[PBEsol] Mg3ZnO4 (space group P4/nmm): frequency of the lowest Γ-point optical mode (negative values denote imaginary frequencies) = 91.15 1/cm, mean phonon thermal conductivity κph at a temperature of 300 K = 18.15 W/mK, κL (⊥ c, 300 K) = 19.85 W/mK, c-axis phonon thermal conductivity κph at T = 300 K = 14.74 W/mK, directionally averaged lattice thermal conductivity at 300 K without isotope scattering = 18.77 W/mK
[r2SCAN] TaNi2Ga (space group Fm-3m): mean density of states in a window of roughly ±0.2 eV centred on EF = 0.513 states/eV per atom, average Fermi velocity = 3.910 10⁵ m/s, direction-averaged Drude plasma frequency = 4.187 eV, ρ0λ averaged over transport directions = 12.35 10⁻¹⁶ Ω m²
[MACE-MPA-0 (machine-learned potential)] cubic ordered NbRhSb0.25P0.75 (space group P-43m, No. 215) (remark: without LO-TO splitting): maximum zone-center phonon frequency (no LO-TO splitting) = 231 1/cm
[HSE06] HgBeZn2S2Se2 (space group P2): theoretical bandgap = 2.08 eV
[HSE06] tetragonal Gd2YAg2Al (space group I4mm, No. 107): volume per atom = 24.5 Å^3/atom
[r2SCAN] K2NiF4-type Ba2SnO4, ε_[001] = -0.5%, uniaxial: volume per atom = 16.4 Å^3/atom; vs experimental value: unstrained Ba2SnO4 (I4/mmm): volume 16.17 Å³/atom (diffraction)
[PET-OMat-S (machine-learned potential)] rhombohedral ordered NbGe0.5Sn0.5 (space group R-3m, No. 166), cell parameters taken from Pb2GeSn: frequency of the lowest Γ-point optical mode (negative values denote imaginary frequencies) = -42.43 1/cm
[LDA] monoclinic Ni2AgAu (space group P2/m, No. 10): mean density of states in a window of roughly ±0.2 eV centred on EF = 1.174 states/eV per atom, average Fermi velocity = 2.522 10⁵ m/s, spin polarisation of the electronic states near the Fermi level = -48.52 %, maximum local spin moment = 0.306 μB